With HSE06@PBE, we obtain for SiZr2GeO8 (space group Pmm2) (at 0.5 GPa) a calculated direct band gap of 3.124 eV. Calculations on BaAl2HfO6 (space group I-42m) with DFT-r2SCAN yield a calculated direct band gap of 3.890 eV. Calculations on wurtzite ZnS (-3% uniaxial strain along [1-100]) with DFT (LDA) yield a calculated direct band gap of 1.741 eV. In the lab, unstrained ZnS (2H, P63mc) shows a band gap of 3.91 eV (2 K, gap at Gamma). With DFT-PBE, we obtain for In₅ScN₆ (space group Pmm2) a calculated direct band gap of 0.230 eV. With r2SCAN+D3(BJ)-ATM, we obtain for In₅AlSb₄As₂ (space group Cm) (remark: doubtful: the gap is so narrow that the bands may be crossed or inverted) a calculated direct band gap of 0.040 eV. Calculations on Pd₃PtSe₄S₄ (space group P1̄) (-1.5% biaxial strain in the (001) plane) with DFT-PBEsol yield a calculated direct band gap of 0.782 eV. Calculations on ordered Si₀.₅Sn₀.₅ (space group P3m1) with DFT-PBEsol (remark: doubtful: the gap is so narrow that the bands may be crossed or inverted) yield a calculated direct band gap of 0.060 eV. With DFT-PBEsol, we obtain for GaAl₂PAs₂ (space group P3m1) a calculated direct band gap of 1.360 eV. Calculations on ordered Hg₀.₂₅Zn₀.₇₅S₀.₇₅Te₀.₂₅ (space group Cm) with DFT-r2SCAN yield a calculated direct band gap of 0.448 eV. Calculations on a sheet of HAlO2 with HSEsol (remark: doubtful: the run may have ended in a false, metastable or unconverged electronic or spin state) yield a calculated direct band gap of 5.811 eV. Calculations on ordered PbS₀.₅Se₀.₅ (space group C2/m) with revPBE yield a calculated direct band gap of 0.689 eV. Experimentally, PbS0.5Se0.5 (alloy, Fm-3m) has a band gap of 0.33 eV (300 K). With LAK, we obtain for HfSnO₄ (space group R3̄m) a calculated direct band gap of 3.715 eV.